Calculated properties

## TiTaCu in P4/nmm
hybrid DFT (HSE06) results
theoretical bandgap: 0.00 eV

## GaAlCa<sub>2</sub>Sb<sub>2</sub>O<sub>10</sub> in C2
hybrid DFT (HSE06) results
theoretical bandgap: 4.65 eV

## Ge<sub>3</sub>Si<sub>2</sub>C in P3m1
DFT (PBEsol) results
bulk modulus K: 92 GPa

## PbRhAgS<sub>4</sub> in Imma
PET-OMAD-S (machine-learned potential) results
lowest ω<sub>opt</sub>(Γ) (< 0 if imaginary): 41.55 cm^-1
lattice thermal conductivity at room temperature, averaged over x, y and z: 2.601 W/(m·K)
direction-averaged lattice contribution to the thermal conductivity at room temperature with every element isotopically pure: 2.609 W/(m·K)

## NaKAsH in P3m1
DFT-LDA results
hole effective mass (harmonic mean over directions): 0.835 mₑ

## Mo<sub>9</sub>W<sub>2</sub>Nb in Immm, biaxial ε<sub>∥</sub> = +0.75%, (010) plane
r2SCAN+SOC results
density of states within about 0.4 eV of the Fermi energy: 0.534 states/eV per atom
elastic strain energy: 2.502 meV per atom
mean biaxial stress (tension positive): 3.313 GPa

## RbCsHCl in R3m, biaxial ε<sub>∥</sub> = +1.6%, (0001) plane
DFT (PBEsol) results
elastic strain energy: 1.000 meV per atom
mean biaxial stress (tension positive): 0.295 GPa

## Al<sub>3</sub>RhHf<sub>2</sub> in R-3m
MACE-MPA-0 (machine-learned potential) results
bulk modulus K: 138 GPa

## In<sub>3</sub>Ga<sub>2</sub>As<sub>4</sub>Bi in R3m
PET-OMAD-S (machine-learned potential) results
bulk modulus K: 50 GPa

## gurimite (V<sub>2</sub>Ba<sub>3</sub>O<sub>8</sub>)
DD-r2SCANH results
theoretical lowest direct bandgap: 6.835 eV
expt.: band gap 3.57 eV (powder, UV-vis diffuse reflectance)

## B19 VPt in Pmma, +1.6% uniaxial strain along [010], other dimensions held
MEAM (force field) results
elastic strain energy: 7.733 meV per atom
uniaxial tensile stress (negative in compression): 11.91 GPa

## MoV<sub>2</sub>TaO<sub>6</sub> in R3, at a pressure of 5 GPa
DFT (r2SCAN) results
remark: doubtful
lowest ω<sub>opt</sub>(Γ) (< 0 if imaginary): 146.7 cm^-1